DFT results

formula & symmetry & system & method & remark & result & measured \\
\hline
CoNiSi4 & P4/mmm & 1 + 1 superlattice & DFT-LDA & - & electronic DOS in a window of about ±0.4 eV centered on the Fermi energy 0.181 states/eV per atom & - \\
Ti$_{2}$TaNbSi$_{2}$Ge$_{2}$ & Pmm2, orthorhombic & 1/1 SL & RPBE & - & electronic DOS in a window of about ±0.4 eV centered on the Fermi energy 0.537 states/eV per atom & - \\
Mn$_{2}$Co$_{2}$SbAs & P-4m2, tetragonal & 2/2 SL & GGA-PBE & - & electronic DOS in a window of about ±0.4 eV centered on the Fermi energy 0.593 states/eV per atom; spin polarization around the Fermi energy 80.70 %; maximum spin magnetic moment on a single atom 3.168 μB & - \\
tetragonal tungsten silicide & I4/mmm, tetragonal & - & GGA-PBEsol & - & electronic DOS in a window of about ±0.4 eV centered on the Fermi energy 0.119 states/eV per atom & - \\
V$_{6}$NiSi & P-4m2, tetragonal & 2/2 SL & DFT-LDA & - & electronic DOS in a window of about ±0.4 eV centered on the Fermi energy 1.183 states/eV per atom & - \\
In$_{2}$Ga$_{2}$Sb$_{3}$P & Cmm2, orthorhombic & 1/1 SL & r2SCAN+SOC & - & electronic DOS in a window of about ±0.4 eV centered on the Fermi energy 0.030 states/eV per atom & - \\
Nb6InPt & P-4m2 & 2 + 2 superlattice & rev-vdW-DF2 & - & electronic DOS in a window of about ±0.4 eV centered on the Fermi energy 1.030 states/eV per atom & - \\
Ru$_{2}$Co$_{2}$Zn$_{2}$SiGe & P-4m2, tetragonal & 1/1 SL & GGA-PBEsol & - & electronic DOS in a window of about ±0.4 eV centered on the Fermi energy 0.462 states/eV per atom & - \\
AgAu & P4/mmm, tetragonal & 1/1 SL & PW91 & doubtful: the k-mesh, or the interpolation on it, may be too coarse & electronic DOS in a window of about ±0.4 eV centered on the Fermi energy 0.288 states/eV per atom & - \\
BaSrPt$_{2}$As$_{2}$ & P-3m1, trigonal & 3/3 SL & DFT-LDA & doubtful: differences from other cells or methods may come from unequal k-meshes, smearings or other settings & electronic DOS in a window of about ±0.4 eV centered on the Fermi energy 0.564 states/eV per atom & - \\
rock-salt CrN & Fm-3m & - & GGA-PBE & not the ground state & electronic DOS in a window of about ±0.4 eV centered on the Fermi energy 0.964 states/eV per atom; spin polarization around the Fermi energy 53.44 %; maximum spin magnetic moment on a single atom 2.083 μB & ordered moment = 2.4 μB (for Cr, in the orthorhombic phase below the Néel point, by neutron diffraction) \\
RuIr & P4/nmm, tetragonal & 2/2 SL & PBE+SOC & - & electronic DOS in a window of about ±0.4 eV centered on the Fermi energy 0.983 states/eV per atom & - \\
PtAu$_{4}$ & R-3m, rhombohedral & - & GGA-PBE & - & electronic DOS in a window of about ±0.4 eV centered on the Fermi energy 0.363 states/eV per atom & - \\
FeCoB$_{2}$ & Amm2, orthorhombic & - & GGA-PBE & - & electronic DOS in a window of about ±0.4 eV centered on the Fermi energy 0.629 states/eV per atom; spin polarization around the Fermi energy -20.73 %; maximum spin magnetic moment on a single atom 0.910 μB & - \\
Nb$_{2}$S$_{3}$Te & P3m1, trigonal & - & rev-vdW-DF2 & doubtful & electronic DOS in a window of about ±0.4 eV centered on the Fermi energy 0.759 states/eV per atom & - \\
PdTeSe & P3m1, trigonal & - & GGA-PBEsol & - & electronic DOS in a window of about ±0.4 eV centered on the Fermi energy 0.427 states/eV per atom & - \\